Calculated properties

According to hybrid DFT (HSE06), Ga2InAlAs3Sb [#38] (+4.5% biaxial strain in the (001) plane) has a V/N of 27.0 Å^3/atom.
At the DFT (PBEsol) level, TiSi4C5 [#44] shows a V/N of 10.8 Å^3/atom.
At the DFT (PBEsol) level, zinc-blende HgSe [F-43m] (-1% biaxial strain in the (111) plane) shows a V/N of 28.6 Å^3/atom. In experiments on unstrained HgSe (F-43m), the volume is 28.15 Å³/atom (diffraction).
According to DFT (PBEsol), V4NiGa [Cmmm] has a V/N of 12.8 Å^3/atom.
At the r2SCAN0 level, HgZnCuBTe4 [#82] shows a V/N of 26.0 Å^3/atom.
At the optPBE-vdW level, Ca3SiO [#74] (+2% biaxial strain in the (001) plane) shows a V/N of 21.7 Å^3/atom. Experiment gives unstrained Ca3SiO (Pnma) a volume of 20.98 Å³/atom (diffraction).
At the DFT (r2SCAN) level, Al2STe2 [Imm2] shows a V/N of 29.6 Å^3/atom.
At the MACE-MPA-0 (machine-learned potential) level, ZrTiLiIn [P4mm] shows a V/N of 18.7 Å^3/atom.
According to DFT (r2SCAN), Pb4SSe2Te [R3m] (at 1.5 GPa) has a V/N of 29.2 Å^3/atom.
At the r2SCAN+rVV10 level, strontium monosilicide [#62] shows a V/N of 27.3 Å^3/atom. In experiments on SrSi (Cmcm), the volume is 27.64 Å³/atom (diffraction).
According to MACE-MPA-0 (machine-learned potential), Mn3RuSn8 [P422] has a V/N of 20.3 Å^3/atom.
At the hybrid DFT (HSE06) level, NiGeO3 [#161] (remark: not the ground state) shows a V/N of 9.4 Å^3/atom.
According to MACE-MPA-0+D3(BJ) (machine-learned potential), hafnium germanate [#141] has a V/N of 11.7 Å^3/atom. As measured, HfGeO4 (I41/a) has a volume of 10.34 Å³/atom (diffraction).
According to HSE06+D3(BJ), Sb4Se3 [#166] (+2% uniaxial strain along [1-100]) has a V/N of 26.6 Å^3/atom.
According to DFT (LDA), PdTiBa2O6 [#225] has a V/N of 12.2 Å^3/atom.
At the DFT (PBEsol) level, SnSi3 [P3m1] (-1% uniaxial strain along [0001]) shows a V/N of 23.1 Å^3/atom.
At the DFT (PBEsol) level, InGa2PBi2 [I-4m2] shows a V/N of 29.3 Å^3/atom.
At the DFT (PBEsol) level, Sr2SiF8 [C2/m] (+3% uniaxial strain along [001]) shows a V/N of 14.3 Å^3/atom.
At the WC level, ZnCd2Se3 [#156] shows a V/N of 26.2 Å^3/atom.
According to DFT (LDA), Ge2N2O [#36] (-1% uniaxial strain along [010]) has a V/N of 13.5 Å^3/atom. In the lab, unstrained Ge2N2O (Cmc21) shows a volume of 13.68 Å³/atom (diffraction).
At the DFT (r2SCAN) level, Ti3NbAl2 [P-3m1] shows a V/N of 16.6 Å^3/atom.
According to r2SCAN+D3(BJ), InScY2N4 [#123] has a V/N of 13.3 Å^3/atom.
At the DFT (r2SCAN) level, Ga2Al5As2Sb5 [R3m] (-1.2% uniaxial strain along [0001]) shows a V/N of 27.2 Å^3/atom.
According to hybrid DFT (HSE06), Ga6RuFe [#31] has a V/N of 16.5 Å^3/atom.